- Ag1 F7 In2 [R-3m, rhombohedral]: r2SCAN electron Fröhlich coupling constant 3.07, electron-polaron binding energy Eb 142 meV, electron polaron mass 0.81 mₑ, mean longitudinal optical phonon energy 44 meV
- kesterite Ag2ZnGeS4 [I-4]: r2SCAN root-mean-square displacement of Ag along one axis at 298 K 0.173 Å, root-mean-square displacement of Zn along one axis at 298 K 0.124 Å, root-mean-square displacement of Ge along one axis at 298 K 0.099 Å, root-mean-square displacement of S along one axis at 298 K 0.118 Å
- Cu2 La1 O2 Se2 Y1 [P4mm, tetragonal]: r2SCAN + SOC Seebeck coefficient at zero doping and T = 900 K -534 uV/K
- MoO3 [Pc]: r2SCAN and r2SCAN+rVV10 high-frequency dielectric constant ε∞ 5.52, ionic part of the relative permittivity 26.2, refractive index (RI) 2.35, n_max − n_min 0.608, R (below Eg) 0.162, electronic contribution to the polarizability 7.21 Å³ per formula unit [measured: MoO3 (Pnma): electronic permittivity = 5.7, refractive index = 2.3]
- calcite-type vanadium(III) borate: r2SCAN+U net magnetic moment μ 0.40 μB/atom [measured: net moment = 0.362 μB/atom (from static magnetisation)]
- Ag2 Ca1 Se4 Si1 [I222, orthorhombic]: r2SCAN and r2SCAN+rVV10 high-frequency dielectric constant ε∞ 7.08, ionic part of the relative permittivity 8.12, refractive index (RI) 2.66, n_max − n_min 0.320, R (below Eg) 0.206, electronic contribution to the polarizability 30.5 Å³ per formula unit
- LaFeAsO [P4/nmm]: r2SCAN constant-volume specific heat capacity at 298 K 0.315 J/g·K
- Ba2 Cu1 O7 Si2 [P-421m, tetragonal], Si 2p3/2 core level: HSE06 core-electron binding energy (CEBE) measured from the VB top 98.39 eV
- GdCrO4 (gadolinium chromate(V)) [I4122, tetragonal]: r2SCAN+U and HSE06 frequency of the strongest IR mode 750 cm⁻¹, IIR of the strongest band 2203 km/mol, total IR intensity 5992 km/mol, wavenumber of the highest-lying longitudinal polar phonon 939 cm⁻¹
- Mg3 Si2 Sr1 [C2/m, monoclinic]: r2SCAN (remark: without LO-TO splitting) highest phonon wavenumber at q = 0 (without LO–TO splitting) 364 cm⁻¹
- HoCuS2 [Pnma], at 300 K: r2SCAN intragrain lattice thermal conductivity along a for a grain size of 100 nm 1.2 W/m·K, κL along b in a single 100 nm grain 2.0 W/m·K, c-axis κph within one 100 nm crystallite 1.2 W/m·K
- Ca3Ta4O12F2 [R-3m]: r2SCAN (remark: has imaginary modes; without LO-TO splitting) highest phonon wavenumber at q = 0 (without LO–TO splitting) 913 cm⁻¹
- Fe2 H1 Na1 O8 P2 [P-1, triclinic]: r2SCAN+U average self-force constant of Na 43 N/m, average self-force constant of Fe 180 N/m, average self-force constant of H 205 N/m, average self-force constant of P 1016 N/m, average self-force constant of O 357 N/m
- Ir2S3 (diiridium trisulfide) [Pbcn, orthorhombic], holes: r2SCAN + SOC (remark: The undoped crystal's own electrons and holes change the coefficient by 10 μV/K or more up to 10¹⁸ per cm³ at 900 K, and the second set's often at heavier doping and lower temperature too. Those values hang on the gap, and on giving electrons and holes the same relaxation time. r2SCAN usually makes a gap too narrow. HSE06 gives these bands a gap of 1.70 eV) Seebeck coefficient S at T = 900 K and doping concentration 1e+18 cm⁻³ 455 uV/K, Seebeck coefficient S at T = 900 K and doping concentration 1e+19 cm⁻³ 496 uV/K, Seebeck coefficient S at T = 900 K and doping concentration 1e+20 cm⁻³ 310 uV/K, Seebeck coefficient S at T = 900 K and doping concentration 1e+21 cm⁻³ 150 uV/K
- Mo1 O8 Si1 Y2 [I-4, tetragonal], holes: HSE06 + SOC (remark: The holes are so heavy that they may hop rather than move in bands, which the calculation assumes) Seebeck coefficient S at T = 900 K and doping concentration 1e+18 cm⁻³ 889 uV/K, Seebeck coefficient S at T = 900 K and doping concentration 1e+19 cm⁻³ 690 uV/K, Seebeck coefficient S at T = 900 K and doping concentration 1e+20 cm⁻³ 492 uV/K, Seebeck coefficient S at T = 900 K and doping concentration 1e+21 cm⁻³ 293 uV/K
- BiInS3 [P21/m]: HSE06 high-frequency dielectric constant ε∞ 8.58, refractive index (RI) 2.93, n_max − n_min 0.515, R (below Eg) 0.241, electronic contribution to the polarizability 21.2 Å³ per formula unit
- brownmillerite barium indium oxide, electrons: r2SCAN + SOC peak relaxation-time-normalized power factor at 300 K 2.2 ×10¹⁰ W/(m K² s), peak relaxation-time-normalized power factor at 600 K 6.0 ×10¹⁰ W/(m K² s), peak relaxation-time-normalized power factor at 900 K 11 ×10¹⁰ W/(m K² s)
- Ba4CoNbO8 [Cmmm]: r2SCAN+U net magnetic moment μ 0.00 μB/atom
- Bi2O2S (bismuth oxysulphide) [P-3m1, trigonal]: r2SCAN wavenumber of the highest-lying longitudinal polar phonon 491 cm⁻¹
- Cd1 Cu2 S2 Si1 Te2 [C2, monoclinic], holes: HSE06 + SOC peak relaxation-time-normalized power factor at 300 K 17 ×10¹⁰ W/(m K² s), peak relaxation-time-normalized power factor at 600 K 40 ×10¹⁰ W/(m K² s), peak relaxation-time-normalized power factor at 900 K 58 ×10¹⁰ W/(m K² s)
- Ge4 Mn2 O12 Zr1 [P4/nbm, tetragonal], at T = 300 K: r2SCAN+U median mean free path of heat-carrying phonons 35 nm, median speed of heat-carrying phonons 3.2 km s⁻¹, κ-weighted median phonon relaxation time 8.6 ps
- Sr2Cu2ZrS5 [C2/m], at 300 K: r2SCAN κ-weighted median phonon group velocity for transport along the most conductive direction 1.9 km s⁻¹, median phonon lifetime (heat-carrying modes, κ_max direction) 3.9 ps
- Ba1 Ga2 S2 Te2 [Cccm, orthorhombic]: r2SCAN and r2SCAN+rVV10 wavenumber of the highest-lying longitudinal polar phonon 352 cm⁻¹
- cubic dipotassium hexafluoromanganate: r2SCAN+U max. phonon frequency 688 cm⁻¹, ωLO,max at Γ 685 cm⁻¹, average phonon frequency 270 cm⁻¹, Debye temperature from the first moment of the phonon density of states 517 K, largest phonon band gap 168 cm⁻¹, ZPE 50.1 meV per atom